DFT results

## Na2NiPbO4 in P2/m, neutral H interstitial, 32-atom cell
HISS results
theoretical widest gap in the density of states around E_F: 1.545 eV
theoretical E_LUMO − E_HOMO: 0.648 eV
net spin magnetisation per cell: 9 μB
largest local magnetic moment (spin contribution): 1.772 μB

## Ga3BP4 in P-4m2, no. 115, point defect Si_Ga (site 2 of 2), on 1 of 12 sublattice sites
DFT (LDA) results
theoretical widest gap in the density of states around E_F: 0.713 eV
theoretical E_LUMO − E_HOMO: 0.000 eV

## InGa2Al5As8 in Cm, no. 8, point defect Tl_Al (site 1 of 5), on 1 of 10 sublattice sites
DFT-HSE06 results
theoretical widest gap in the density of states around E_F: 1.590 eV
theoretical E_LUMO − E_HOMO: 1.590 eV

## rhombohedral barium titanium oxide, point defect Si_Ti, x_Si = 25%
TM results
theoretical widest gap in the density of states around E_F: 3.100 eV
theoretical E_LUMO − E_HOMO: 3.100 eV
experimental value: BaTiO3 (P4mm): band gap = 3.3 eV (n-type)

## UBi2O6 in P-3m1, no. 164, point defect Sb_Bi, on 1 of 8 sublattice sites
DD-RSH-CAM results
theoretical widest gap in the density of states around E_F: 3.125 eV
theoretical E_LUMO − E_HOMO: 3.125 eV

## Zn6S2SeTe3 in Cm, no. 8, point defect O_i^0, periodic cell with 36 atoms
r²SCAN+D4 results
theoretical widest gap in the density of states around E_F: 1.391 eV
theoretical E_LUMO − E_HOMO: 1.391 eV

## MgCdIn4O8 in C2/m, no. 12, point defect V_O^0 (next to 1 Cd, 2 In and 1 Mg), periodic cell with 28 atoms
RS-DDH results
theoretical widest gap in the density of states around E_F: 1.834 eV
theoretical E_LUMO − E_HOMO: 1.834 eV

## Lu2TaNbO8 in P2, no. 3, point defect Ti_Lu (site 2 of 2), on 1 of 4 sublattice sites
DFT-HSE06 results
theoretical widest gap in the density of states around E_F: 2.628 eV
theoretical E_LUMO − E_HOMO: 2.536 eV
net spin magnetisation per cell: 1 μB
largest local magnetic moment (spin contribution): 0.721 μB

## post-perovskite magnesium metagermanate in Cmcm, no. 63, point defect P_O (4-fold site), on 1 of 18 sublattice sites
HISS results
theoretical widest gap in the density of states around E_F: 2.823 eV
theoretical E_LUMO − E_HOMO: 2.823 eV
net spin magnetisation per cell: 1 μB
largest local magnetic moment (spin contribution): 0.481 μB
experimental value: undoped MgGeO3 (Pbca): optical gap = 5.68 eV (polycrystal, 295 K, diffuse reflectance)

## Ca3As2P in P-62m, no. 189
DFT-HSE06 results
theoretical widest gap in the density of states around E_F: 0.531 eV
theoretical E_LUMO − E_HOMO: 0.531 eV

## BiSbSeTe2, point defect Br_Te (next to 3 Bi) in a sheet, x_Br = 12.5%
DFT-HSE06 results
theoretical widest gap in the density of states around E_F: 0.784 eV
theoretical E_LUMO − E_HOMO: 0.000 eV

## monoclinic Y2O3 in C2/m, Si substituting for O (site 3 of 5), 1 in 27
DFT-r2SCAN results
theoretical widest gap in the density of states around E_F: 1.693 eV
theoretical E_LUMO − E_HOMO: 0.841 eV
experimental value: undoped Y2O3 (bixbyite, Ia-3): band gap = 5.5 eV

## wadsleyite (magnesium orthosilicate)
HISS results
theoretical widest gap in the density of states around E_F: 7.996 eV
theoretical E_LUMO − E_HOMO: 7.996 eV
experimental value: Mg2SiO4 (forsterite, Pnma): band gap = 7.8 eV

## YScIn2N4 in P4mm, no. 99, point defect Si_In (site 1 of 2), on 1 of 8 sublattice sites
r²SCAN+rVV10 results
theoretical widest gap in the density of states around E_F: 0.921 eV
theoretical E_LUMO − E_HOMO: 0.000 eV

## ordered Hf0.5Zr0.5O2 in I41md, no. 109, point defect V_Hf^0, periodic cell with 48 atoms
PBE0-1/3 results
remark: doubtful
theoretical widest gap in the density of states around E_F: 3.936 eV

## CdZnO2 in Cm
DFT-HSE06 results
theoretical widest gap in the density of states around E_F: 1.486 eV
theoretical E_LUMO − E_HOMO: 1.486 eV